Task: estimate the r2SCAN meta-GGA result for Hf2Nb9Tc (Pmm2).
Answer: volume 18.2 Å³ per atom

Q: What does r2SCAN meta-GGA give for Tm2BeB3C2 (Pmc21)?
A: The mean linear thermal expansion at 300 K in the full quasi-harmonic approximation by r2SCAN is 6.8 10⁻⁶/K and the share of the positive part of the expansion at 300 K that modes with a negative Grüneisen parameter cancel, by r2SCAN is 0.00 %.

Task: estimate the r2SCAN meta-GGA result for sulvanite-type copper vanadium telluride (temperature: 300).
Answer: lattice thermal conductivity along c at 300 K by the Boltzmann equation in r2SCAN 6.39 W/(m K)

Task: estimate the r2SCAN meta-GGA result for rhombohedral Al3CrO6 (#146) (temperature: 300, grain: 20) (remark: without scattering by spins).
Answer: lattice thermal conductivity in its best direction at 300 K by the Boltzmann equation in r2SCAN 29.45 W/(m K), mean lattice thermal conductivity with one isotope of each element at 300 K by the Boltzmann equation in r2SCAN 28.53 W/(m K), lattice thermal conductivity along a at 300 K by the Boltzmann equation in r2SCAN 27.92 W/(m K), lattice thermal conductivity along b at 300 K by the Boltzmann equation in r2SCAN 27.92 W/(m K) and lattice thermal conductivity along c at 300 K by the Boltzmann equation in r2SCAN 29.45 W/(m K)

Task: estimate the r2SCAN meta-GGA result for rhombohedral ordered Ga1.5Al0.5O3 (#146).
Answer: volume 9.3 Å³ per atom

Q: What does r2SCAN meta-GGA give for rhombohedral HfTa2Nb5 (#166)?
A: The bulk modulus is 170 GPa.

Q: What does r2SCAN meta-GGA give for trigonal HfTa11C6 (#164)?
A: The shear modulus is 151 GPa and the Young's modulus is 380 GPa.

Q: What does DFT (PBEsol) give for a (217)-oriented surface of tetragonal Ti2W3Mo5Re4 (#123)?
A: The work function is 4.24 eV.

Task: estimate the DFT (PBEsol) result for Y2GaAl5 (Amm2).
Answer: phonon-limited resistivity at 300 K 19.1 μΩ cm

Q: What does DFT (PBEsol) give for FeNi2 (I4/mmm)?
A: The phonon-limited resistivity at 300 K along the best direction is 2.47 μΩ cm, the mean spin polarisation of a current that phonons alone scatter is 81 %, the size of the mean spin polarisation of a current that phonons alone scatter is 81 % and the largest spin polarisation along any direction of a current that phonons alone scatter is 91 %.

Q: What does HSE06 hybrid DFT give for orthorhombic La3CuAs2Te2 (#43)?
A: The calculated band gap is 0.92 eV.

Task: estimate the Boltzmann transport at a constant relaxation time (r2SCAN's bands fitted to HSE06's, with spin-orbit coupling) result for trigonal HfMoTe2S2 (#164) (temperature: 300, bands: hse06, doping: 20).
Answer: Seebeck coefficient with 10²⁰ electrons per cm³ at 300 K from the bands alone -156 μV/K, conductivity mass with 10²⁰ electrons per cm³ at 300 K 0.64 mₑ, complexity factor with 10²⁰ electrons per cm³ at 300 K 4.1, peak power factor with electrons at 300 K for 10 fs 13.9 μW/(cm K²), peak power factor with electrons at 300 K for 10 fs along the best axis 20.9 μW/(cm K²) and ratio of the best axis's peak power factor with electrons at 300 K to the worst axis's at that doping 1000

Task: estimate the r2SCAN meta-GGA result for a (001)-oriented surface of tetragonal LiHg2Cd4Ga (#140).
Answer: surface energy 0.39 J/m²

Task: estimate the r2SCAN meta-GGA result for Ni2Al2O7 (C2/m).
Answer: volume 11.0 Å³ per atom

Task: estimate the r2SCAN+U result for hexagonal KScMo3O8 (#186).
Answer: bulk modulus 59 GPa

Q: What does r2SCAN+rVV10 give for the (140) surface of TlGeTe2 (Pbam) (remark: may be polar)?
A: The surface energy is 0.28 J/m².

Task: estimate the r2SCAN's bands fitted to HSE06's (with spin-orbit coupling) result for orthorhombic indium(III) sulfide (#70) (temperature: 300, bands: hse06, carriers: electrons, doping: 19).
Answer: band gap of the bands used, in HSE06 with spin-orbit coupling 1.84 eV

Task: estimate the r2SCAN meta-GGA result for tetragonal ScZrN2 (#141).
Answer: volume 11.7 Å³ per atom

Q: What does r2SCAN meta-GGA give for the (10-14) surface of CoAlO3 (R3c) (no spin) (remark: may be polar)?
A: The surface energy is 2.62 J/m².

Task: estimate the r2SCAN0 result for monoclinic CsYHf2O6 (#10).
Answer: formation energy -3.50 eV per atom

Q: What does r2SCAN+U give for hexagonal Cu3Sc2InO6 (#193)?
A: The magnetic moment is 0.00 μB per atom.

Task: estimate the r2SCAN+U result for CsCr3O8 (Pnma).
Answer: volume 15.5 Å³ per atom
Experiment gives it a volume of 15.12 Å³/atom (diffraction).

Q: What does r2SCAN meta-GGA give for rhombohedral MoTc6C (#148)?
A: The magnetic moment is 0.00 μB per atom.

Task: estimate the HSE06 hybrid DFT result for monoclinic Hf2TiNb3O9N3 (#4) (remark: without LO-TO splitting).
Answer: highest zone-center phonon 827 cm⁻¹